Calculations on C₆GePb₃Si₂ (space group P31m) with PET-MAD-S 1.6+D3(BJ) (machine-learned potential) yield a formation energy from the elements of 0.90 eV per atom.

With DFT-PBEsol, we obtain for Al₉Ga₂InN₁₂ (space group P31m) a formation energy from the elements of -1.22 eV per atom.

Calculations on CoCuNi₄ (space group Cm) with rSCAN (remark: doubtful: it includes the strain energy of another functional's geometry) yield a formation energy from the elements of 0.06 eV per atom.

With MACE-MPA-0 (machine-learned potential), we obtain for aluminum nitride a formation energy from the elements of -1.46 eV per atom. Experiment gives it a formation enthalpy of -1.65 eV/atom (298 K, dissociation pressure).

Calculations on a sheet of Cl₂HfN₂Sn with DFT-PBEsol yield a formation energy from the elements of -1.08 eV per atom.

Calculations on MgZr (space group R-3m) with r²SCAN+rVV10 (remark: doubtful: it includes the strain energy of another functional's geometry) yield a formation energy from the elements of 0.08 eV per atom.

With WC, we obtain for Co₂NiRuSi₈ (space group Cm) (remark: doubtful: it includes the strain energy of another functional's geometry) a formation energy from the elements of -0.47 eV per atom.

With DFT (LDA), we obtain for ordered LiAl₀.₇₅Ga₀.₂₅O₂ (space group C2) (remark: doubtful: it includes the strain energy of another functional's geometry) a formation energy from the elements of -2.78 eV per atom.

With LAK, we obtain for ordered SrHf₀.₅Zr₀.₂₅Ti₀.₂₅O₃ (space group P4/m) (remark: doubtful: it includes the strain energy of another functional's geometry) a formation energy from the elements of -3.66 eV per atom.

With DFT-PBEsol, we obtain for ordered Ta₀.₅Nb₀.₅N (space group C2) a formation energy from the elements of -1.34 eV per atom.

Calculations on ε-dititanium nitride with DFT-PBE (remark: doubtful: it includes the strain energy of another functional's geometry) yield a formation energy from the elements of -1.36 eV per atom. When it is measured, the formation enthalpy is -397.4 kJ/mol (handbook value quoted as experimental).

Calculations on Pd3AgCu2Sn2 (space group Pm) with DFT-PBE yield a formation energy from the elements of -0.25 eV per atom.

Calculations on ordered Hf₀.₅Ti₀.₅Si (space group Pmc2₁) with DFT-PBEsol yield a formation energy from the elements of -0.85 eV per atom.

With MACE-MPA-0 (machine-learned potential), we obtain for Ru3Co (space group C2/m) a formation energy from the elements of 0.10 eV per atom.

Calculations on a sheet of GaIn₅Se₂Te₄ with DFT-PBE (remark: doubtful: it includes the strain energy of another functional's geometry) yield a formation energy from the elements of -0.40 eV per atom.

With DFT-PBEsol, we obtain for HgKO₂Rb (space group Cmcm) a formation energy from the elements of -1.09 eV per atom.